DFT results

At the DFT (r2SCAN) level, ordered Na<sub>0.5</sub>Li<sub>0.5</sub>HgI<sub>3</sub> (Cm, No. 8) (remark: without LO-TO splitting) shows a highest optical phonon frequency at Γ of 195 cm⁻¹.
At the DFT (LDA) level, Na<sub>2</sub>SiS<sub>3</sub> (Cmc2<sub>1</sub>, No. 36) shows an average volume per atom of 22.6 Å^3/atom.
According to DFT (r2SCAN), cobalt sulfarsenide (CoAsS) (P2<sub>1</sub>3, No. 198) has a lowest q = 0 optical phonon frequency ν<sub>opt</sub> (minus sign if imaginary) of 165.6 cm⁻¹, a lattice thermal conductivity (κ<sub>xx</sub> + κ<sub>yy</sub> + κ<sub>zz</sub>)/3 at 300 K of 29.41 W/(m·K) and an isotropic average of the lattice thermal conductivity tensor at 300 K in the absence of isotopic disorder of 29.54 W/(m·K).
At the GW (G0W0@r2SCAN) level, KMgBi (P4/nmm, No. 129) (at 4 GPa) shows a calculated bandgap energy of 1.83 eV. Experiment gives KMgBi (P4/nmm) at ambient pressure a band gap of 0.02 eV (single crystal, 5.2 K, scanning tunnelling spectroscopy).
According to PET-OMat-S (machine-learned potential), ordered K<sub>2</sub>S<sub>0.5</sub>Te<sub>0.5</sub> (R-3m, No. 166) has a single-crystal elastic constant C44 of 8.83 GPa, a Poisson's ratio ν<sub>H</sub> in the Hill approximation of 0.286, a polycrystalline longitudinal sound velocity of 3.414 km s⁻¹, a polycrystalline shear wave velocity of 1.868 km s⁻¹ and an elastic Debye temperature θ<sub>D</sub> of 180.7 K.
According to PET-OMat-S (machine-learned potential), magnesium germanium phosphide (MgGeP<sub>2</sub>) (P-4m2, No. 115) (-1.5% uniaxial strain along [100]) (remark: without LO-TO splitting) has a highest optical phonon frequency at Γ of 375 cm⁻¹.
At the DFT (PBEsol) level, RbMgSb (P4/nmm, No. 129) (at 1 GPa) shows a calculated bandgap energy of 1.08 eV.
According to hybrid DFT (HSE06), ZnNi<sub>2</sub>In (P6<sub>3</sub>/mmc, No. 194) (remark: doubtful: it includes the strain energy of another functional's geometry) has an enthalpy of formation of -0.17 eV per atom.
At the hybrid DFT (HSE06) level, Ta3TiC4 (Pmmm) shows an average volume per atom of 10.8 Å^3/atom.
According to DFT (r2SCAN), Ba2CuZn (R3m) has a basal-plane resistivity scaling figure of merit (ρ<sub>0λ</sub>) of 16.95 10⁻¹⁶ Ω m² and a ρ × λ parallel to the c axis of 24.93 10⁻¹⁶ Ω m².
At the DFT (r2SCAN) level, Sc4CuRuAg4 (Cmmm) shows a density of states within about 0.4 eV of the Fermi energy of 0.537 states/eV per atom, an isotropic shear modulus μ (Hill approximation) of 37.49 GPa, a VRH Young's modulus of 100.7 GPa, a max. Γ phonon freq. (computed cell) of 256.0 cm⁻¹, a Poisson's ratio ν<sub>H</sub> in the Hill approximation of 0.343 and a polycrystalline longitudinal sound velocity of 4.661 km s⁻¹.
At the DFT (PBEsol) level, AlLa<sub>2</sub>Y (P4mm, No. 99) shows a lowest q = 0 optical phonon frequency ν<sub>opt</sub> (minus sign if imaginary) of 64.75 cm⁻¹.